Experiment gives unstrained MgTe (P63mc) a volume of 32.42 Å³/atom (diffraction). With PBEsol, we obtain for wurtzite MgTe (-1.5% (0001) biaxial strain) a cell volume per atom of 33 A^3/atom.